Within r2SCAN meta-GGA, a (3 0 1)-oriented Pt$_{8}$Ge surface (I4/mmm) is found to have a WF of 5.55 eV.

Within r2SCAN meta-GGA, a (3 1 1)-oriented C15 Laves phase BaPt$_{2}$ surface is found to have a WF of 2.73 eV.

a (2 1 0)-oriented L12 NdPt$_{3}$ surface was studied in DFT-LDA, where its WF equals 4.22 eV.

Within r2SCAN meta-GGA, the (10-1) surface of Ti5TaC3 (C2/m) is found to have a WF of 3.55 eV.

The (10-10) surface of Sc4SiN3 (P63/mmc) was studied in r2SCAN meta-GGA, where its WF equals 2.76 eV.

Within r2SCAN meta-GGA, the (111) surface of Mn4Fe3Al (C2/m) is found to have a WF of 4.07 eV.

Within r2SCAN meta-GGA, a (3 1 0)-oriented Hf$_{2}$TaSi$_{2}$ surface (P4/mbm) is found to have a WF of 4.15 eV.

The (001) surface plane of NdAu2Ge2 (I4/mmm) was studied in r2SCAN meta-GGA, where its WF equals 4.51 eV.

Within r2SCAN meta-GGA, a (2 0 1)-oriented Hf$_{2}$Ta$_{2}$C$_{3}$ surface (C2/m) is found to have a WF of 3.74 eV.

a (0 1 1)-oriented Fe$_{5}$Pt$_{6}$Ge surface (Immm) was studied in r2SCAN meta-GGA, where its WF equals 4.71 eV.

a (1 1 1)-oriented CsCl-type ScRh surface was studied in r2SCAN meta-GGA, where its WF equals 3.64 eV.

a (0 1 0)-oriented Nb$_{4}$SiTe$_{4}$ surface (Pbam) was studied in r2SCAN+rVV10, where its WF equals 5.01 eV.

Within r2SCAN meta-GGA, a (1 1 1)-oriented LaAu$_{2}$In$_{3}$ surface (C2/m) is found to have a WF of 3.72 eV.

Within r2SCAN meta-GGA, a (3 0 1)-oriented HoRh$_{2}$Sn surface (I4/mmm) is found to have a WF of 3.37 eV.

Within r2SCAN meta-GGA, a (2 2 1)-oriented L12 TiPt$_{3}$ surface is found to have a WF of 4.80 eV. In the lab, TiPt3 (Pm-3m) shows a work function of 5.02 eV (single crystal, (111) face, ultraviolet photoelectron spectroscopy).

a (10$\bar{1}$0)-oriented MgAu$_{2}$Ga surface (P6$_{3}$/mmc) was studied in r2SCAN meta-GGA, where its WF equals 4.15 eV.